DFT results

Crystal  Space group  System  Functional  Remark  Result  experimental value
gallium aluminum arsenide GaAl2As3  P3m1  -0.8% uniaxial strain along [1-100]  PBEsol  -  average volume per atom 22.8 Å^3/atom  -
ZrSiO4  P-6m2  on the lattice of GeSiO4  HSE06  -  computed direct band gap 6.513 eV  -
CsSnBrCl2 perovskite  P4/mmm  -  PBE  -  average volume per atom 37.4 Å^3/atom  -
Cd2Sn2S3Se  Cm  at 2 GPa  PBEsol  -  longest Cd–neighbour distance in the first coordination sphere 2.778 Å; ΔV/V -2.890 %  -
Bi4SSe3I4  Pm  -  PET-MAD-S 1.6+D3(BJ) (machine-learned potential)  without LO-TO splitting  highest optical phonon frequency at Γ 284 cm^-1  -
manganese silver zinc nitride Mn6AgZnN2  P4/mmm  +2.4% uniaxial strain along [100]  PBEsol  -  near-Fermi-level density of states (DOS, window half-width ≈ 0.2 eV) 0.839 states/eV per atom; DOS spin polarization near EF -11.69 %; maximum atom-resolved spin moment 3.155 μB; elastic strain energy 4.705 meV atom⁻¹; longitudinal stress in uniaxial tension (+) or compression (−) 5.630 GPa  -
hafnium tungsten oxide HfWO5  Pmm2  -1% biaxial strain in the (001) plane  MACE-MPA-0 (machine-learned potential)  -  elastic strain energy 3.830 meV atom⁻¹; direction-averaged in-plane stress σip (positive for tension) -4.213 GPa  -
Mg3Al2N4  C2/c  -  PBEsol  -  orientationally averaged effective hole mass (harmonic average) 0.742 mₑ  -
cesium chloride CsCl  Pm-3m  -3% biaxial strain in the (110) plane  MS2  -  average volume per atom 34.0 Å^3/atom  unstrained CsCl (Pm-3m): volume = 35.04 Å³/atom (diffraction)
strontium aluminum hafnium oxide SrAl2HfO6  Imm2  -4.5% uniaxial strain along [100]  PBE  -  average volume per atom 10.4 Å^3/atom  -
EuGeN2  P3m1  +2.4% uniaxial strain along [1-100]  r2SCAN  doubtful  near-Fermi-level density of states (DOS, window half-width ≈ 0.2 eV) 0.603 states/eV per atom; DOS spin polarization near EF 83.96 %  -
ordered Ta0.25Nb0.75Co2  R3m  +0.8% uniaxial strain along [0001]  PBE  -  cell length a 4.742 Å; unit-cell parameter c 23.46 Å; crystal density 10.15 g cm⁻³; average nearest-neighbor distance ⟨dNN⟩ 2.501 Å; shortest bond length from Co to its first coordination sphere 2.359 Å; longest Co–neighbour distance in the first coordination sphere 2.392 Å  -
tungsten molybdenum rhenium sulfide W2MoReS8  P3m1  at 8 GPa  GFN1-xTB (tight binding)  -  average volume per atom 15.6 Å^3/atom  -
ordered WS1.75Se0.25  P3m1  at 0.5 GPa  GFN1-xTB (tight binding)  -  orientationally averaged effective hole mass (harmonic average) 0.732 mₑ  -
tin iron niobium oxide Sn2FeNbO6  Pmm2  -  WC  -  maximum atom-resolved spin moment 3.798 μB  -
WC-type NbN  P-6m2  +1% uniaxial strain along [0001], other dimensions held  MACE-MPA-0 (machine-learned potential)  -  elastic strain energy 2.634 meV atom⁻¹; longitudinal stress in uniaxial tension (+) or compression (−) 7.614 GPa  -